First-principles data

When wurtzite GaN in P63mc is calculated with CHGNet 0.3.0 (machine-learned potential), the volume is 11.7 Å³/atom. Measurements on it find a volume of 11.52 Å³/atom (diffraction).

We ran GGA-PBE on monoclinic O₄SiSn in P2₁, No. 4 and found that its volume is 16.6 Å³/atom.

We ran r²SCAN on trigonal Ni₂RuSi₆ in P-3m1, No. 164 and found that its volume is 13.6 Å³/atom.

We ran SevenNet-0 (machine-learned potential) on rhombohedral Co₄GeSi₃ in R3, No. 146 (+1.5% biaxial strain in the (0001) plane) and found that its volume is 11.4 Å³/atom.

When tetragonal Al₃Co₂FeNi₂ in I4mm, No. 107 (+1.6% uniaxial strain along [100]) is calculated with MACE-MPA-0 (machine-learned potential), the volume is 11.9 Å³/atom.

We ran LDA on orthorhombic Ge₂Si in Imm2, No. 44 (at 8 GPa) and found that its volume is 19.3 Å³/atom.

When trigonal S₃Se₅Ta₂W₂ in P3m1, No. 156 is calculated with PBE+D3(BJ), the volume is 19.7 Å³/atom.

When orthorhombic TiSi (titanium monosilicide) in Cmmm, No. 65 (+1.5% biaxial strain in the (001) plane) is calculated with r²SCAN, the volume is 14.7 Å³/atom.

When rhombohedral In₂N₅Sc₃ in R-3m, No. 166 (+3% biaxial strain in the (0001) plane) is calculated with PET-MAD-S 1.6 (machine-learned potential), the volume is 12.3 Å³/atom.

When tetragonal Ag₂Cu₂FP in P4mm, No. 99 (at 10 GPa) is calculated with LDA, the volume is 12.6 Å³/atom.

When RuNi3Si4 in Pm is calculated with MACE-MPA-0 (machine-learned potential), the volume is 12.6 Å³/atom.

We ran PET-OMat-S (machine-learned potential) on cubic Pb₃Tl in Fm-3m, No. 225 and found that its volume is 31.7 Å³/atom.

When trigonal Ga₂InS₆Sc in P-3m1, No. 164 is calculated with SevenNet-l3i5 (machine-learned potential), the volume is 21.4 Å³/atom.

When rhombohedral Ag₄Cd₂MgSn in R-3m, No. 166 is calculated with MACE-MPA-0 (machine-learned potential), the volume is 19.8 Å³/atom.

When orthorhombic Ho₂MnO₄ in Cmce, No. 64 is calculated with PBE+U, the volume is 13.7 Å³/atom.

We ran GFN1-xTB (tight binding) on monoclinic C₂GeSi₃ in Cm, No. 8 (-0.75% biaxial strain in the (001) plane) and found that its volume is 14.4 Å³/atom.

We ran MACE-MPA-0 (machine-learned potential) on BaCoF4 in Cmc21 and found that its volume is 16.3 Å³/atom. In experiments on BaCoF4 (Cmc21), the volume is 15.11 Å³/atom (296 K, diffraction).

We ran GGA-PBE on CoNiSi2 in Pmn21 (-1% biaxial strain in the (100) plane) and found that its volume is 11.9 Å³/atom.

We ran GGA-PBEsol on monoclinic Ni₂PdPtSi₄ in Pm, No. 6 and found that its volume is 13.2 Å³/atom.

We ran SevenNet-l3i5 (machine-learned potential) on monoclinic GaIn₄Sb₅ in Cm, No. 8 (-1.2% biaxial strain in the (001) plane) and found that its volume is 34.8 Å³/atom.

When TlNa2AgO2 in I4mm is calculated with r2SCAN+D4, the volume is 17.2 Å³/atom.

We ran MACE-MPA-0 (machine-learned potential) on rhombohedral CoNiO₂ in R-3m, No. 166 and found that its volume is 10.5 Å³/atom.

We ran LDA on hexagonal PbTe (lead monotelluride) in P6₃/mmc, No. 194 (-4.5% biaxial strain in the (0001) plane) and found that its volume is 31.1 Å³/atom. Experimentally, unstrained PbTe (Fm-3m) has a volume of 33.36 Å³/atom (120 K, diffraction).

We ran GGA-PBEsol on tetragonal PbHfO₃ (lead hafnium oxide) in P4mm, No. 99 (+0.8% uniaxial strain along [001]) and found that its volume is 14.1 Å³/atom. Measurements on unstrained PbHfO3 (Pbam) find a volume of 14.12 Å³/atom (diffraction).